r2SCAN gives Cu₂CdSiO₄ (Pc, #7) a calculated density of 5.84 g/cm^3, an energy relative to competing phases of 147 meV atom⁻¹ and a crystal binding energy relative to isolated atoms of 4.64 eV atom⁻¹. a learned potential, on slabs that it relaxed and DFT didn't predicts that NiOsO₄ (Cmmm, #65) (face: (3 1 1)) has a ⟨γ⟩_Wulff (MLIP-relaxed slabs, not DFT-relaxed) of 1.20 J/m2, an area fraction of the dominant facet family in the Wulff shape (MLIP-relaxed slabs, no DFT relaxation) of 41 %, a flatness of the Wulff polyhedron based on surface slabs relaxed only with a machine-learned force field of 1.04, an elongation of the equilibrium crystal shape from slabs relaxed with a machine-learned potential rather than DFT of 1.29, a sphericity of the equilibrium crystal shape from slabs relaxed with a machine-learning potential rather than DFT of 0.90 and an area fraction of {311} facets in the Wulff shape (MLIP-relaxed slabs, no DFT relaxation) of 41 %. r2SCAN predicts that the (011) surface plane of Zr₃ZnN (Cmcm, #63) has a surface energy σ of 1.86 J/m2. r2SCAN predicts that MnCo₃Si₄ (R3, #146) has a Fermi velocity (RMS average) of 1.74 10⁵ m/s, a plasma frequency for light polarized along a of 0.34 eV, a b-axis plasma energy ħω_p of 0.34 eV and a c-axis plasma energy ħω_p of 0.88 eV. r2SCAN predicts that Ba₄Ir₃O₁₀ (Cmce, #64) has a volume per atom of 14.9 Å^3/atom. In the lab, it shows a volume of 14.98 Å³/atom (diffraction). r2SCAN gives YInO₃ (P6₃cm, #185) a flatness of the minimum-surface-energy crystal shape of 1 and a Wulff-shape surface energy Σγ_hkl A_hkl/ΣA_hkl of 1.24 J/m2. r2SCAN predicts that Zr6Si2O15 (Cm) has an E_form of -3.42 eV atom⁻¹. r2SCAN+rVV10 predicts that Hf₄CuSi₄ (C2/m, #12) has an elastic shear modulus of 108 GPa and a Young's modulus of 266 GPa. r2SCAN gives the (213̄0) surface plane of Mn₂Al₅ (P6₃/mmc, #194) a surface energy σ of 1.59 J/m2. r2SCAN gives the (0001) surface plane of Ca₄Ta₂O₉ (P3̄c1, #165) a surface energy σ of 0.86 J/m2. HSEsol gives Cu8In7CrSe8S8 (C2) a net magnetic moment μ of 0.09 μB per atom. r2SCAN gives Ag₁₆Hg₈Ge₇RuO₃₂ (P1, #1) a volume per atom of 15.0 Å^3/atom. RPBE predicts that Pd₄Ag₇Au (P1, #1) (slab: large) (remark: relaxed again to a volume 9% larger than its try's) has an energy of adsorption of OH (GGA-RPBE) of 0.84 eV, an energy of adsorption of OOH (GGA-RPBE) of 4.11 eV and an E_ads(OH) − E_ads(OOH) (RPBE) of -3.276 eV. the study of adsorption in HSE06 (starting from r2SCAN's structures) predicts that the (101̄0) surface plane of Ca₂Pd₆P₃ (P6̄2m, #189) has an energy of adsorption of OH from the Heyd–Scuseria–Ernzerhof (HSE06) functional of -1.07 eV, a HSE06-calculated oxygen adsorption energy ΔE_O of -0.97 eV and a difference in adsorption energy (O minus OH) at the HSE06 level of 0.10 eV. r2SCAN+rVV10 gives TlNb₁₂Te₁₆ (P3̄, #147) an elastic shear modulus of 44 GPa and a Young's modulus of 109 GPa. r2SCAN gives the (312̄) surface plane of Co₃Ni₈ (C2/m, #12) a surface energy σ of 2.20 J/m2. r2SCAN+rVV10 predicts that Rb₂Hg₃Te₄ (Pbcn, #60) has a net magnetic moment μ of 0.00 μB per atom. HSE06 gives La₇YTi₈Sb₈O₄₈ (P312, #149) an E_form of -2.70 eV atom⁻¹. r2SCAN gives TiVC (I4̄2d, #122) a bulk modulus K of 219 GPa. r2SCAN+rVV10 gives Sr₆Zn₂O (P2₁/c, #14) a net magnetic moment μ of 0.00 μB per atom. HSE06 gives AgHgS (C2/m, #12) a computed energy band gap of 1.71 eV. r2SCAN+rVV10 predicts that Cu₃Sn₃S₈ (R3̄m, #166) has a calculated density of 4.88 g/cm^3, an energy relative to competing phases of 17 meV atom⁻¹, a crystal binding energy relative to isolated atoms of 3.84 eV atom⁻¹ and a density of states at the Fermi level of 0.25 per eV per atom. r2SCAN+rVV10 predicts that 1T-HfS2 (P-3m1) has a calculated density of 6.00 g/cm^3, an energy relative to competing phases of -87 meV atom⁻¹ and a crystal binding energy relative to isolated atoms of 6.09 eV atom⁻¹. As measured, HfS2 (P-3m1) has a density of 6.03 g/cm³. r2SCAN predicts that the (111) surface plane of BaLaGa₃O₇ (Cmm2, #35) has a surface energy σ of 1.10 J/m2. r2SCAN gives Sn₂Te₅ (C2/m, #12) an elastic shear modulus of 9 GPa and a Young's modulus of 23 GPa. r2SCAN predicts that interstitial K (Kᵢ) in NbSiO₄ (I4₁/amd, #141) (remark: with the framework broken) has an Eb of one added K atom of -4.94 eV. r2SCAN+rVV10 predicts that CsLu3Cu2Te6 (C2/m) has a net magnetic moment μ of 0.00 μB per atom. r2SCAN gives a neutral N vacancy (V_N) in Ti₄BN₂ (Cmcm, #63) (under nitrogen-rich conditions) a formation energy E_f of 4.44 eV. HSE06 gives Tl2ZnSnS4 (I-42m) a computed energy band gap of 1.27 eV. r2SCAN gives interstitial Al (Alᵢ) in MgGa₂GeN₄ (I4̄2m, #121) (remark: with one Ge atom pushed out of its site, with the framework broken) an Eb of one added Al atom of -5.23 eV. r2SCAN+rVV10 predicts that Au2TlBi4 (P42/mnm) has a net magnetic moment μ of 0.00 μB per atom. r2SCAN gives the (100) surface of Ni2Si (Pnma) (remark: on (100), C next to Ni, O to Ni and Si) a DFT-r2SCAN reaction barrier for CO₂ dissociation starting from the free molecule and clean surface of 0.234 eV, a r2SCAN activation energy for dissociation of adsorbed CO₂ of 0.68 eV, a transition-state (TS) energy for CO₂ splitting at the r2SCAN level of 0.23 eV and a r2SCAN final-state (FS) energy of CO₂ split into neighbouring adsorbates of -1.46 eV.